La2Al3Ge (Pmm2) by PBEsol → polarization-averaged intraband plasma energy 3.021 eV, ⟨ρλ⟩ (orientational average) 25.00 10⁻¹⁶ Ω m²
β-O2Pb, +1.5% (110) biaxial strain by PBEsol → lowest Γ-point phonon frequency excluding acoustic modes (imaginary reported as negative) 40.91 cm^-1
orthorhombic Sb2Se3 by LDA → formation energy per atom -0.27 eV atom⁻¹; vs experiment: formation enthalpy -128 kJ/mol (at 298.15 K, by direct synthesis calorimetry)
titanium hafnium tantalum germanide TiHfTaGe6 (P2, #3), pressure: 4.5 GPa by HSE06 → calculated bandgap energy 0.00 eV